Crystal  Symmetry  Case  Functional  Remark  Result  lab value
In5Ga3Te4Se4  #156  -1% biaxial strain in the (0001) plane  HSE06+D3  -  cell length a 4.027 angstrom; cell length c 34.98 angstrom; theoretical density 5.439 g/cc; avg. NN distance rNN 2.647 angstrom; shortest Ga–neighbor distance in the first coordination shell 2.547 angstrom; largest Ga–ligand distance in the first coordination shell 2.654 angstrom  -
TiVRh  P2/c  at 10 GPa  r2SCAN  -  cell length a 5.986 angstrom; lattice parameter b 6.058 angstrom; cell length c 9.544 angstrom; theoretical density 8.166 g/cc; avg. NN distance rNN 2.511 angstrom; shortest Ti–neighbor distance in the first coordination shell 2.516 angstrom  -
InGeSb  #8  -  PBEsol  -  cell length a 6.373 angstrom; lattice parameter b 5.669 angstrom; cell length c 8.219 angstrom; theoretical density 7.113 g/cc; avg. NN distance rNN 2.811 angstrom; cell angle beta (conventional cell) 103.5 °  -
CrRuFe2  P4/mmm  +2.4% uniaxial strain along [110]  PBEsol  doubtful  cell length a 3.590 angstrom; cell length c 3.579 angstrom; theoretical density 9.536 g/cc; avg. NN distance rNN 2.507 angstrom; shortest Fe–neighbor distance in the first coordination shell 2.507 angstrom; largest Fe–ligand distance in the first coordination shell 2.569 angstrom  -
Hf2CoIn  #123  spins ferromagnetic  PBEsol  -  cell length a 3.015 angstrom; cell length c 7.945 angstrom; theoretical density 12.21 g/cc; avg. NN distance rNN 2.771 angstrom  -
Ga3BNAs3  #8  -  r2SCAN  -  cell length a 12.05 angstrom; lattice parameter b 3.688 angstrom; cell length c 6.430 angstrom; theoretical density 5.402 g/cc; avg. NN distance rNN 2.043 angstrom; cell angle beta (conventional cell) 99.32 °  -
Pb6Cd4Se4TeS5  #6  -1.5% uniaxial strain along [100]  HSE06  -  cell length a 7.193 angstrom; lattice parameter b 4.183 angstrom; cell length c 17.28 angstrom; theoretical density 7.409 g/cc; avg. NN distance rNN 2.877 angstrom; shortest Cd–neighbor distance in the first coordination shell 2.664 angstrom  -
HoCo3B2  #191  -  PBEsol  -  cell length a 4.938 angstrom; cell length c 2.959 angstrom; theoretical density 9.653 g/cc; avg. NN distance rNN 2.187 angstrom  a = 5.018, c = 3.023 Å (diffraction)